Calculated properties

With r²SCAN, we obtain for ZrSi5C2Ge4 in Cm a volumetric mass density of 4.152 g cm⁻³, a mean distance to the closest neighbouring atom of 2.127 Å, a lattice parameter a of 16.18 Å, a unit-cell parameter b of 3.733 Å, a cell parameter along the c axis of 7.457 Å and a β (conventional cell) of 104.1 deg.

With PBEsol, we obtain for the calcium strontium niobium oxide CaSrNb2O6 in #123 a volumetric mass density of 5.316 g cm⁻³, a mean distance to the closest neighbouring atom of 2.164 Å, a lattice parameter a of 5.658 Å, a cell parameter along the c axis of 3.996 Å and an avg. NN distance at the Nb site (6 neighbors) of 2.000 Å.

Calculations on AuGaS2 in P-3m1 with r²SCAN yield a volumetric mass density of 7.665 g cm⁻³, a mean distance to the closest neighbouring atom of 2.560 Å, a lattice parameter a of 3.541 Å, a cell parameter along the c axis of 6.600 Å and an avg. NN distance at the S site (6 neighbors) of 2.634 Å.

In experiments on Cu (native copper, Fm-3m), the density is 8.95 g/cm³. With PBEsol, we obtain for Cu (copper) in #229 a volumetric mass density of 9.177 g cm⁻³, a mean distance to the closest neighbouring atom of 2.463 Å, a lattice parameter a of 2.844 Å and a shortest interatomic distance involving Cu of 2.463 Å.

With PBEsol, we obtain for CdHgSe2 in R3m a volumetric mass density of 6.838 g cm⁻³, a mean distance to the closest neighbouring atom of 2.646 Å, a lattice parameter a of 4.328 Å, a cell parameter along the c axis of 42.30 Å and an avg. NN distance at the Se site (4 neighbors) of 2.648 Å.

Calculations on HfZrN2 in Pmmn with PBEsol yield a volumetric mass density of 10.67 g cm⁻³ and a mean distance to the closest neighbouring atom of 2.251 Å.

Calculations on Zn3SiO5 in #160 with PBE yield a volumetric mass density of 4.760 g cm⁻³, a mean distance to the closest neighbouring atom of 1.821 Å, a lattice parameter a of 6.462 Å, a cell parameter along the c axis of 26.41 Å and an avg. NN distance at the Zn site (6 neighbors) of 2.236 Å.

In experiments on BiAlO3 (perovskite, R3c), the density is 8.201 g/cm³ (from unit-cell volume). With PBEsol, we obtain for cubic perovskite BiAlO3 in #221 (initial space group R-3m) a volumetric mass density of 8.913 g cm⁻³, a mean distance to the closest neighbouring atom of 2.032 Å, a lattice parameter a of 3.754 Å and a shortest interatomic distance involving Bi of 2.654 Å.

With rev-vdW-DF2, we obtain for GeSc4Te7 in #164 a volumetric mass density of 5.434 g cm⁻³, a mean distance to the closest neighbouring atom of 2.888 Å, a lattice parameter a of 4.129 Å, a cell parameter along the c axis of 23.71 Å and an avg. NN distance at the Sc site (6 neighbors) of 2.942 Å.

With r²SCAN, we obtain for B2 MgPd (under uniaxial strain of +2% in the [001] direction) a volumetric mass density of 6.960 g cm⁻³, a mean distance to the closest neighbouring atom of 2.727 Å, a shortest Pd–neighbor distance in the first coordination shell of 2.727 Å, a maximum first-shell Pd–neighbour separation r_max of 2.727 Å and a mean lateral strain ε_lat of -1.313 %.

With PBEsol, we obtain for L12 AuCu3 in Pm-3m (+3% uniaxial strain along [001]) a volumetric mass density of 12.48 g cm⁻³, a mean distance to the closest neighbouring atom of 2.597 Å, a shortest Au–neighbor distance in the first coordination shell of 2.597 Å, a maximum first-shell Au–neighbour separation r_max of 2.651 Å and a mean lateral strain ε_lat of -1.108 %.

Calculations on IrCu3 in Fm-3m with PBE yield a volumetric mass density of 12.47 g cm⁻³, a mean distance to the closest neighbouring atom of 2.549 Å, a lattice parameter a of 5.886 Å and an avg. NN distance at the Ir site (8 neighbors) of 2.549 Å.

Calculations on TmSb in P63/mmc with PBE yield a volumetric mass density of 7.779 g cm⁻³, a mean distance to the closest neighbouring atom of 3.150 Å, a lattice parameter a of 4.291 Å, a cell parameter along the c axis of 7.783 Å and a shortest interatomic distance involving Tm of 3.150 Å.

In the lab, LiV2O4 (Fd-3m) shows a = 8.243 Å (normal cubic spinel, single crystal, 293 K, single-crystal X-ray diffraction). With PBE, we obtain for LiV2O4 in Fd-3m (started as Imma) a volumetric mass density of 4.063 g cm⁻³, a mean distance to the closest neighbouring atom of 1.951 Å, a lattice parameter a of 8.267 Å and a shortest interatomic distance involving V of 1.986 Å.

When unstrained K2SnCl6 (Fm-3m) is measured, the density is 2.7 g/cm³ (specific gravity). Calculations on cubic potassium hexachlorostannate (+1.5% biaxial strain parallel to (001)) with PBE yield a volumetric mass density of 2.501 g cm⁻³, a mean distance to the closest neighbouring atom of 2.724 Å, a shortest Cl–neighbor distance in the first coordination shell of 2.460 Å, a maximum first-shell Cl–neighbour separation r_max of 2.473 Å and a strain perpendicular to the (001) plane of -1.543 %.

With PBEsol, we obtain for NbCu intermetallic in #221 a volumetric mass density of 8.822 g cm⁻³, a mean distance to the closest neighbouring atom of 2.674 Å, a lattice parameter a of 3.088 Å and an avg. NN distance at the Nb site (8 neighbors) of 2.674 Å.

In experiments on FeCo (wairauite, Pm-3m), the density is 8.23 g/cm³ (calculated from X-ray cell). With PBEsol, we obtain for FeCo in R-3m a volumetric mass density of 8.924 g cm⁻³, a mean distance to the closest neighbouring atom of 2.471 Å, a lattice parameter a of 2.472 Å, a cell parameter along the c axis of 12.10 Å and an avg. NN distance at the Co site (12 neighbors) of 2.472 Å.

Calculations on Zn5Ge3O8 in #8 (under 1 GPa pressure) with rev-vdW-DF2 yield a volumetric mass density of 6.002 g cm⁻³, a mean distance to the closest neighbouring atom of 1.941 Å and an avg. NN distance at the Zn site (4 neighbors) of 2.113 Å.

With PBE, we obtain for Pt6TeSe5 in R32 a volumetric mass density of 11.77 g cm⁻³, a mean distance to the closest neighbouring atom of 2.593 Å, a lattice parameter a of 7.048 Å, a cell parameter along the c axis of 16.66 Å and an avg. NN distance at the Pt site (8 neighbors) of 2.755 Å.

Calculations on Pb4Bi2S5Te2 in R-3m with r2SCAN+rVV10 yield a volumetric mass density of 7.456 g cm⁻³, a mean distance to the closest neighbouring atom of 2.987 Å, a lattice parameter a of 4.229 Å, a cell parameter along the c axis of 71.72 Å and an avg. NN distance at the Bi site (6 neighbors) of 3.018 Å.

With PBEsol, we obtain for K2PbO3 in Cmcm a volumetric mass density of 4.941 g cm⁻³, a mean distance to the closest neighbouring atom of 2.257 Å, a lattice parameter a of 10.47 Å, a unit-cell parameter b of 7.131 Å, a cell parameter along the c axis of 6.002 Å and an avg. NN distance at the K site (5 neighbors) of 2.798 Å.

In experiments on MoB2 (hexagonal, P6/mmm), the density is 7.8 g/cm³. With PBEsol, we obtain for MoB2 (molybdenum diboride) in #194 a volumetric mass density of 6.930 g cm⁻³, a mean distance to the closest neighbouring atom of 1.944 Å, a lattice parameter a of 2.907 Å, a cell parameter along the c axis of 7.699 Å and an avg. NN distance at the Mo site (8 neighbors) of 2.303 Å.

In experiments on BaFBr (P4/nmm), the density is 4.96 g/cm³ (tetragonal) and a = 4.508, c = 7.441 Å (PbFCl type, single crystal, X-ray diffraction). Calculations on matlockite-type BaFBr in P4/nmm with PBEsol yield a volumetric mass density of 5.355 g cm⁻³, a mean distance to the closest neighbouring atom of 2.882 Å, a lattice parameter a of 4.455 Å, a cell parameter along the c axis of 7.381 Å and an avg. NN distance at the Br site (9 neighbors) of 3.390 Å.

With PBEsol, we obtain for YInGaSb3 in C2/m a volumetric mass density of 6.861 g cm⁻³, a mean distance to the closest neighbouring atom of 2.865 Å, a lattice parameter a of 18.83 Å, a unit-cell parameter b of 4.239 Å, a cell parameter along the c axis of 8.129 Å and a β (conventional cell) of 107.7 deg.